| Crystal | Symmetry | Method | V/N [Å³/atom] | experiment |
|---|---|---|---|---|
| BaSn3 | R-3m | r²SCAN | 32.3 | BaSn3 (P63/mmc): volume = 30.93 Å³/atom (120 K, diffraction) |
| Ca2Au9Ga3 | C222 | r²SCAN | 18.9 | - |
| Zn2SiTe4 | P-42m | r²SCAN+rVV10 | 31.1 | - |
| Tl2HgSiF6 | C2/m | r²SCAN | 18.1 | - |